{"compound": "Al₃Li₂La", "space_group": "P6/mmm, no. 191", "method": "PBEsol", "density [g/cm³]": 3.403, "mean distance to the nearest neighbour [Å]": 2.774, "lattice constant a [Å]": 5.500, "lattice constant c [Å]": 4.353, "mean distance from the Li site to its 6 nearest neighbours [Å]": 2.694}
{"compound": "Cd₃SeTe₂", "space_group": "Imm2, no. 44", "system": "at 8 GPa", "method": "Stillinger-Weber (force field)", "volume [Å³/atom]": 27.5}
{"compound": "Ge₂Bi₂Te₅", "space_group": "Cm, no. 8", "method": "PBEsol", "remark": "doubtful: the gap is so narrow that the bands may be inverted", "hole mass (harmonic mean over directions) [m_e]": 0.133}
{"compound": "Sc₂AlTiO₆", "space_group": "R32, no. 155", "method": "SCAN", "magnetic moment [μB/atom]": 0.10}
{"compound": "Pb₃Mg₂Se₅", "space_group": "I4/mmm, no. 139", "system": "-0.8% uniaxial strain along [100]", "method": "HSE03", "calculated smallest direct gap [eV]": 0.995}
{"compound": "M'-type TaYO₄", "method": "PBE", "remark": "doubtful: it includes the strain energy of another functional's geometry", "formation energy [eV/atom]": -3.32, "experiment": "formation enthalpy = -2067 kJ/mol (M' monoclinic, powder, 298 K, oxide melt solution calorimetry with literature oxide enthalpies)"}
{"compound": "Ti₄C₃N", "space_group": "Pm3̄m, no. 221", "method": "PBEsol", "formation energy [eV/atom]": -1.21}
{"compound": "GaIn₃Cu₄O₈", "space_group": "P3̄m1, no. 164", "method": "PBEsol", "calculated smallest direct gap [eV]": 0.774}
{"compound": "MoHf", "space_group": "Pm3̄m, no. 221", "system": "on the lattice of TiMo", "method": "r²SCAN", "calculated band gap [eV]": 0.00}
{"compound": "wurtzite MgO", "space_group": "P63mc", "method": "HSEsol", "calculated smallest direct gap [eV]": 4.990, "experiment": "MgO (Fm-3m): band gap = 7.8 eV"}
{"compound": "Ti₃Se₄Te₂", "system": "sheet", "method": "RPBE+SOC", "remark": "doubtful", "work function [eV]": 5.28}
{"compound": "AlGa₂InS₆", "space_group": "Cm, no. 8", "method": "MACE-MPA-0 (machine-learned potential)", "formation energy [eV/atom]": -0.62}
{"compound": "alpha-VSO5", "space_group": "P4/n", "system": "no spin", "method": "PBEsol", "volume [Å³/atom]": 11.3, "experiment": "VSO5 (P4/n): volume = 11.48 Å³/atom (diffraction)"}
{"compound": "trigonal Te", "space_group": "P3121", "system": "-1.6% biaxial strain in the (0001) plane", "method": "PET-OMat-S+D3(BJ) (machine-learned potential)", "volume [Å³/atom]": 32.4, "experiment": "unstrained Te (P3221): volume = 33.77 Å³/atom (diffraction)"}
{"compound": "calomel (HgCl)", "system": "on the lattice of HgBr", "method": "PET-OMAD-S+D3(BJ) (machine-learned potential)", "lowest optical phonon at the zone centre (negative if imaginary) [cm⁻¹]": 34.35}
{"compound": "SnCuAg₂", "space_group": "Pmn2₁, no. 31", "system": "+4.5% shear strain between [001] and [100]", "method": "PBE", "density of states within about 0.2 eV of the Fermi level [states/eV per atom]": 0.277, "energy relative to the unstrained cell [meV/atom]": 3.628, "shear stress [GPa]": 1.477}